Simulation summary

formula, symmetry, system, method, remark, result, measured
Ag1 Al1 Cl6 Cs2, #225, -, DFT (PBEsol), -, lowest ω_opt(Γ) (< 0 if imaginary) 54.04 cm^-1, -
As2 Cu2 Sr1, #164, +2.4% biaxial strain in the (0001) plane, CHGNet 0.3.0 (machine-learned potential), -, cell volume per atom 21.4 A^3/atom, -
H6 Ni1 Si1, #123, -, LDA+U, -, DOS within ~0.2 eV of E_F 0.136 states/eV per atom, -
S3 Sn2 Te1, #5, at 0.5 GPa, B3PW91, -, calculated bandgap 2.62 eV, -
4H-silicon carbide, -, -, PBEsol+D3, doubtful: it includes the strain energy of another functional's geometry, ΔE relative to P3m1 -0.12 meV per atom, -
vanadium(III) oxybromide, -, "nanosheet, +2% biaxial strain in its plane", DFT (PBEsol), -, total magnetic moment per atom 0.67 Bohr magnetons per atom, -
antimony telluride, #166, +1% biaxial strain in the (0001) plane, PBE+D3(BJ), -, lattice parameter a 4.315 angstrom; unit cell dimension c 29.55 angstrom; crystallographic density D_x 6.550 g/cm3; mean nearest-neighbour distance 3.044 angstrom; shortest Sb nearest-neighbour distance 3.015 angstrom; first-shell Sb bond distance (max.) 3.158 angstrom, "unstrained Sb2Te3 (hexagonal, R-3m): a = 4.25, c = 30.48 Å; unstrained Sb2Te3 (trigonal, R-3m): density 6.47 g/cm³"
As1 P1 Ta2, #44, +3% uniaxial strain along [010], DFT (PBE), -, "strain energy E_s 9.229 meV per atom; σ (uniaxial, tension positive) 6.013 GPa", -
Al3 As1 P2, #156, -, TPSS, -, calculated bandgap 1.68 eV, -
C2 Ga1 In1 Mn6, #123, -, TPSS, -, total magnetic moment per atom 0.98 Bohr magnetons per atom, -
wurtzite magnesium oxide, -, on the lattice of ZnO, DFT-LDA, -, Debye temperature (elastic) 618.2 K, "unstrained MgO (Fm-3m): Debye temperature 942 K (298 K, from elastic constants, sound velocities)"
Co1 Fe2 Ni2 Pd3, #38, -, LAK, -, DOS within ~0.2 eV of E_F 0.427 states/eV per atom; DOS spin polarization near E_F -48.91 %; largest on-site spin moment 3.337 μ_B, -
Mo3 S8 W1, #187, -, optB88-vdW, -, calculated bandgap 0.86 eV, -
calcium disilicide, #191, on the lattice of BaSi2, r2SCAN meta-GGA, -, DOS within ~0.2 eV of E_F 0.539 states/eV per atom, -
TiNiAl2, Fm-3m, -, r2SCAN meta-GGA, doubtful, cell volume per atom 13.9 A^3/atom, -
Zr2Al3C4, P63/mmc, +1.5% shear strain between [0001] and [11-20], DFT (PBEsol), -, DOS within ~0.4 eV of E_F 0.112 states/eV per atom; strain energy E_s 1.425 meV per atom; shearing stress 2.572 GPa, -
wurtzite aluminum phosphide, #186, -, GFN1-xTB (tight binding), -, cell volume per atom 21.5 A^3/atom, -
S4 Ti1 Zr1, #164, +3.6% shear strain between [0001] and [1-100], MACE-MPA-0+D3(BJ) (machine-learned potential), without LO-TO splitting, ω_max(Γ) 344 cm^-1, -
As4 S3 Se3, -, nanosheet, DFT (PBE), -, "calculated direct gap E_g,dir 1.885 eV", -
MnNiGa2, Fm-3m, -, DFT (PBE), doubtful, DOS within ~0.2 eV of E_F 0.640 states/eV per atom, -
tantalum, #139, -, MACE-MPA-0 (machine-learned potential), -, cell volume per atom 18.5 A^3/atom, "Ta (P-421m): volume 18.44 Å³/atom (295 K, diffraction)"
TiSiO4, P2, +3% biaxial strain in the (010) plane, DFT (PBE), -, first-shell Si bond distance (max.) 1.645 angstrom; ε_zz (z normal to the (010) plane) -2.395 %, -
Ag1 Bi4 Li1 Nd2, #115, -, DFT (PBE), -, DOS within ~0.2 eV of E_F 1.237 states/eV per atom; DOS spin polarization near E_F 65.67 %; largest on-site spin moment 3.116 μ_B, -
Fe1 Ir1 Mn1 Ni5, #25, -, PET-OMat-S (machine-learned potential), -, G_Hill 95.40 GPa; isotropic Young's modulus in the Voigt–Reuss–Hill (VRH) scheme 241.8 GPa; Poisson's ratio (Hill) 0.267; polycrystalline longitudinal elastic wave velocity v_l 5.318 km s⁻¹; polycrystalline transverse sound velocity 2.998 km s⁻¹; Debye temperature (elastic) 437.8 K, -
ReMoO6, P4/mmm, -, DFT (PBEsol), -, DOS within ~0.2 eV of E_F 0.159 states/eV per atom, -
Br1 Cl2 Cs1 Pb1, #123, +1.5% uniaxial strain along [001], r2SCAN meta-GGA, -, effective mass of electrons 0.23 m0, -
Cu1 F6 Sn1, #148, -, WC, -, calculated bandgap 0.00 eV, -
Hf1 Si4 Ti3, #11, P21/m order with 40% unlike pairs, DFT (PBEsol), doubtful: it includes the strain energy of another functional's geometry, E_f -0.84 eV atom⁻¹, -
FePdNiPt, P4/mmm, +2.4% biaxial strain in the (001) plane, DFT (PBEsol), -, lattice parameter a 3.866 angstrom; unit cell dimension c 7.094 angstrom; crystallographic density D_x 13.03 g/cm3; mean nearest-neighbour distance 2.578 angstrom; shortest Ni nearest-neighbour distance 2.531 angstrom; first-shell Ni bond distance (max.) 2.734 angstrom, -
D023 HfAl3, I4/mmm, -1% uniaxial strain along [001], DFT (PBEsol), -, mean lateral strain ε_lat 0.203 %, -
Ag1 Cu1 In1 Ni1, #216, -, r2SCAN meta-GGA, -, DOS within ~0.2 eV of E_F 0.416 states/eV per atom; average Fermi velocity 8.602 10⁵ m/s, -
Cd3 S2 Se2 Zn1, #6, -1.2% biaxial strain in the (001) plane, DFT (PBEsol), -, lattice parameter a 7.070 angstrom; cell parameter along the b axis 4.079 angstrom; unit cell dimension c 7.238 angstrom; crystallographic density D_x 5.263 g/cm3; mean nearest-neighbour distance 2.445 angstrom; shortest S nearest-neighbour distance 2.325 angstrom, -